Simulation summary

tetragonal ordered CuIn₀.₅Al₀.₅S₂ (I4̄) by DFT (PBEsol) → formation energy -0.7 eV atom⁻¹
hafnium tin sulfide HfSnS₄, isolated sheet by WC → calculated band-gap energy 0.3 eV
hexagonal scandium aluminum silicide ScAlSi (P6̄m2) by DFT (PBEsol) → V/N 17 Å³/atom
monoclinic ordered Si₃.₅Ge₁.₅C₂ (Cm) by DFT (PBE) → formation energy 0.2 eV atom⁻¹
rhombohedral ordered In₀.₅Ga₀.₅As (R3̄m) by r2SCAN+rVV10 → V/N 21 Å³/atom
Heusler MnPd₂Ge (Fm3̄m), under biaxial strain of +3% in the (001) plane, other dimensions fixed by DFT (PBEsol) → N(E) within ~0.2 eV of E_F 0.544 states/eV per atom, average Fermi velocity 5.393 10⁵ m/s, spin polarization near E_F -2.61 %, largest single-site spin moment (m_max) 3.866 Bohr magnetons, strain energy E_s 23.40 meV atom⁻¹, ⟨σ_∥⟩ (tension positive) 8.292 GPa
triclinic ruthenium antimonide RuSb₄ (P1̄) by PET-OMAD-S (machine-learned potential) → formation energy 0.0 eV atom⁻¹
zinc-blende ZnSe (F-43m), -3% biaxial strain in the (001) plane by DFT (PBE) (remark: doubtful) → mean electronic dielectric constant ε_∞ 7.378, n_∞ (orientational average) 2.716 [measured: unstrained ZnSe (F-43m): refractive index 2.44 (at 2300 nm); unstrained ZnSe (zinc blende, F-43m): electronic permittivity 5.75]
tetragonal lead titanium ruthenium oxide Pb₂TiRuO₆ (P4/mmm) by rVV10 (remark: doubtful) → largest single-site spin moment (m_max) 0.526 Bohr magnetons
monoclinic cesium mercury chloride Cs₂HgCl₄ (P2₁) by DFT-LDA (remark: doubtful: it relaxed to a cell whose proportions differ from the given one's by over 8%) → harmonic mean of the directional hole effective masses 0.926 mₑ
rhombohedral ordered LiTa₀.₅Nb₀.₅O₃ (R3), -3% strain applied along the [112̄0] axis by MACE-MPA-0 (machine-learned potential) → V/N 11 Å³/atom
CuSe (F-43m) by PBEsol+D3(BJ) (remark: doubtful: it includes the strain energy of another functional's geometry) → ΔE (vs. Cmcm phase) 24.42 meV atom⁻¹
orthorhombic K1 O1 S1 Ti1 (Pmm2) by DFT (PBE) → net magnetic moment μ 0.2 μB per atom
LaMgSi (I41md) by MACE-MPA-0 (machine-learned potential) → softest optical mode frequency at q = 0 (negative if unstable) 68.21 cm-1
monoclinic intermetallic AgCu₂Sn (Pm), +1.2% strain applied along the [001] axis by r2SCAN meta-GGA → a 4.822 angstrom, b-axis length 4.392 angstrom, cell parameter along the c axis 5.982 angstrom, mass density 9.271 g/cm³, average nearest-neighbor distance ⟨d_NN⟩ 2.674 angstrom, minimum first-shell coordination distance d_min of Cu 2.624 angstrom
Mg5Se2Te3 (C2/m), +1.12% shear strain between [100] and [010] by PET-MAD-S 1.6 (machine-learned potential) → strain energy E_s 0.280 meV atom⁻¹, shear stress 0.358 GPa
orthorhombic ordered Sn₀.₄Si₀.₆ (Imm2) by DFT (PBE) → V/N 26 Å³/atom
tetragonal ordered K₀.₅Na₀.₅H (P4/mmm), +1.5% shear deformation between [110] and [001] by HSE06@PBE → calculated band-gap energy 3.5 eV
Nb3Si (Pm-3m) by r2SCAN meta-GGA → V/N 17 Å³/atom [measured: volume 18.79 Å³/atom (diffraction)]
rhombohedral intermetallic Nb₃V₃Sn₂ (R32), biaxially strained by +0.8% in the (0001) plane by WC → calculated band-gap energy 0.0 eV
cubic zinc iron silicide Zn₂FeSi (Fm3̄m), in the unit cell of Co₂FeSi by r2SCAN meta-GGA → net magnetic moment μ 0.5 μB per atom
rhombohedral ordered Mg₀.₄Zn₀.₆S₀.₈Se₀.₂ (R3m), +4.5% strain applied along the [112̄0] axis by DFT (PBEsol) → electron effective mass m* 0.17 mₑ
monoclinic barium cobalt nickel fluoride BaCoNiF₆ (Cc) by PBE+U → a 5.426 angstrom, b-axis length 9.376 angstrom, cell parameter along the c axis 11.16 angstrom, cell angle beta (conventional cell) 90.00 degrees
cubic ordered CuZnAs₀.₂₅P₀.₇₅ (P4̄3m), biaxially strained by -1.5% in the (001) plane by DFT (PBE) → N(E) within ~0.4 eV of E_F 0.090 states/eV per atom, ⟨σ_∥⟩ (tension positive) -1.361 GPa